## orthorhombic InAl$_{3}$P$_{4}$ [No. 38]
M11 results
computed minimum direct energy gap: 6.280 eV

## monoclinic Hg$_{2}$SnTe$_{2}$Se$_{2}$ [No. 3], under an applied pressure of 6 GPa
PET-OMat-S (machine-learned potential) results
atomic volume: 28.7 A^3/atom

## Sc2AuZnSi2 [P-6m2]
SevenNet-0 (machine-learned potential) results
atomic volume: 17.7 A^3/atom

## B1 YN, +1% (001) biaxial strain
PET-OMAD-S (machine-learned potential) results
atomic volume: 14.5 A^3/atom
measured: unstrained YN (Fm-3m): volume 14.50 Å³/atom (diffraction)

## SrCaW2O8 [I-4]
MACE-MPA-0+D3(BJ) (machine-learned potential) results
bulk modulus: 72 GPa

## MgZr2Ir3 [P4/mmm]
PET-OMAD-S (machine-learned potential) results
atomic volume: 16.7 A^3/atom

## orthorhombic MoS$_{3}$ [No. 74], (001)-plane biaxial strain: +2%, cell clamped out of plane
LDA results
DOS within ~0.2 eV of E$_{F}$: 0.703 states/eV per atom

## trigonal CsMgRhCl$_{6}$ [No. 149]
BEEF-vdW results
enthalpy of formation: -1.50 eV per atom

## rhombohedral BaCaSbBr [No. 166]
PET-OMat-S (machine-learned potential) results
lowest zone-center optical phonon frequency (negative if imaginary): 41.12 1/cm
isotropic average of the lattice thermal conductivity tensor at 300 K: 0.876 W m⁻¹ K⁻¹
κ$_{L}$ (⊥ c, 300 K): 0.907 W m⁻¹ K⁻¹
κ$_{L}$,c(300 K): 0.814 W m⁻¹ K⁻¹
mean κ$_{lat}$ of the monoisotopic crystal at T = 300 K: 0.879 W m⁻¹ K⁻¹

## B20 PtAl, [110]–[001] shear strain: +0.75%
EAM (force field) results
lowest zone-center optical phonon frequency (negative if imaginary): 46.62 1/cm

## monoclinic GaB$_{3}$Sb$_{2}$As$_{2}$ [No. 8]
HSE06 results
computed minimum direct energy gap: 0.620 eV

## tetragonal ZnSnP$_{2}$ [No. 115], +2% (001) biaxial strain
vdW-DF3-opt1 results
atomic volume: 22.8 A^3/atom

## trigonal Ga$_{6}$P$_{2}$AsSb$_{3}$ [No. 156], uniaxial strain ε = +1.2% along [0001]
PET-MAD-S 1.6 (machine-learned potential) results
remark: without LO-TO splitting
highest phonon wavenumber at q = 0 (without LO–TO splitting): 349 1/cm

## tetragonal AcAgOSe [No. 129], +1.5% (110) biaxial strain
GGA-PBEsol results
remark: doubtful
⟨ε$_{∞}$⟩: 7.513
long-wavelength index of refraction (isotropic average): 2.741

## trigonal InGa$_{2}$N$_{2}$As [No. 156], +1.2% (10-10) biaxial strain
GGA-PBEsol results
lowest zone-center optical phonon frequency (negative if imaginary): 57.76 1/cm

## tetragonal Ti$_{4}$NbMo$_{3}$N$_{4}$ [No. 107]
BEEF-vdW results
remark: doubtful: the cells may differ in a second way, such as a distortion that only some of them made, so their differences needn't come from the stated change
formation energy referenced to the P4/nmm phases of TiMoN and TiNbN: 22.22 meV per atom